crystal	space group	case	theory	remark	result	experimental value
Hf2Cl4I3Br	P1	-	HSE06+D3	-	maximum zone-centre vibrational frequency of the computational cell 295.8 cm^-1; mixing enthalpy with respect to P2/c HfCl2Br2 and P2/c HfCl2I2 1.092 meV atom⁻¹	-
pyroxene-type GaBiO3	-	-	DFT (PBEsol)	-	theoretical band gap 1.84 eV	-
TlNa2KBrCl3	Pm	+3% biaxial strain in (001), no Poisson relaxation	SevenNet-0 (machine-learned potential)	-	lowest zone-center optical phonon frequency (negative if imaginary) 33.85 cm^-1	-
KSbO2	C2/c	-	PET-MAD-S 1.6 (machine-learned potential)	-	isotropic average of the lattice thermal conductivity tensor at 300 K 1.863 W/m-K; orientation-averaged phonon thermal conductivity at 300 K for isotopically pure material 1.867 W/m-K	-
CoRuZrSc	F-43m	in the unit cell of ScZrRuIr	MS-B86bl	-	electron spin polarization in an energy window around E_F 16.58 %; largest atomic spin magnetic moment 1.198 Bohr magnetons	-
Ta3Mn3Ir3Al2Tl	Imm2	-0.75% biaxial strain in the (001) plane	HISS	-	theoretical minimum direct band gap 1.694 eV; total energy per atom referenced to zero strain 2.315 meV atom⁻¹; ⟨σ_∥⟩ (tension positive) -3.380 GPa	-
rhombohedral indium(II) selenide	-	+2.25% shear deformation between [1-100] and [11-20]	evGW@r2SCAN	-	theoretical band gap 1.53 eV	unstrained InSe (rhombohedral, R3m): band gap 1.32 eV (indirect)
lanthanum yttriate	C2/m	-	r2SCAN meta-GGA	-	average volume per atom 15.1 Å³ per atom	-
Co2MgCa2	Immm	-	HSE06 hybrid DFT	doubtful: the run may have ended in a false, metastable or unconverged electronic or spin state; without LO-TO splitting	highest optical phonon frequency at Γ 241 cm^-1	-
BaSe2S	P-42_1m	ε_[100] = -2%, uniaxial	rSCAN	-	average volume per atom 27.9 Å³ per atom	-
antifluorite dilithium telluride	Fm-3m	(001) biaxial strain, ε = -1.5%	DFT (PBEsol)	-	average volume per atom 21.9 Å³ per atom	unstrained Li2Te (Fm-3m): volume 22.93 Å³/atom (diffraction)
La2AgC3O9F	P-6m2	-	DFT-LDA	-	average volume per atom 11.7 Å³ per atom	-
Ca2Pd3Cu	R-3m	-	MACE-MPA-0 (machine-learned potential)	-	second-order elastic constant C44 29.16 GPa; Poisson's ratio from the Hill-averaged bulk and shear moduli 0.298; v_L (polycrystal) 4.312 km/s; transverse sound velocity v_t of the polycrystalline aggregate 2.314 km/s; Debye temperature from elastic wave velocities 289.2 K	-
Cd2Rb2SSe2	C2/m	-	r2SCAN meta-GGA	-	low-frequency dielectric constant 11.7	-
NbPb2CGe2	I-4m2	-	DFT (PBEsol)	without LO-TO splitting	highest optical phonon frequency at Γ 519 cm^-1	-
Cd4SnSb	P4/mmm	-	MACE-MPA-0 (machine-learned potential)	without LO-TO splitting	highest optical phonon frequency at Γ 108 cm^-1	-
CdMgS2	Cm	-	r2SCAN meta-GGA	-	low-frequency dielectric constant 7.5	-
MgLi2GeSe4	I-4	-	DFT (PBEsol)	-	Debye temperature from elastic wave velocities 214.1 K	-
SnRuLu	P4/nmm	in the unit cell of LaRuSn	BEEF-vdW	-	theoretical band gap 0.00 eV	-
SrMoF6	P312	-0.8% biaxial strain in the (11-20) plane	HSE06 hybrid DFT	-	magnetic moment 0.25 μB per atom	-
Mo2CaBaN2	P-4m2	-	DFT-LDA	-	average volume per atom 18.1 Å³ per atom	-
LuBa2AsO6	Fm-3m	-	HSE06 hybrid DFT	-	average electron effective mass 0.37 m₀	-
Zr3Ta6BC2	C2/m	-	PET-MAD-S 1.6 (machine-learned potential)	-	average volume per atom 16.6 Å³ per atom	-
TaHfWC3	Imm2	-	DFT (PBEsol)	-	DOS near E_F (about ±0.2 eV) 0.329 states/eV per atom; G_VRH 215.9 GPa; aggregate Young's modulus Y (VRH) 530.8 GPa; direction-averaged Drude plasma frequency 6.421 eV; orientationally averaged ρλ figure of merit 8.906 10⁻¹⁶ Ω m²; Poisson's ratio from the Hill-averaged bulk and shear moduli 0.230	-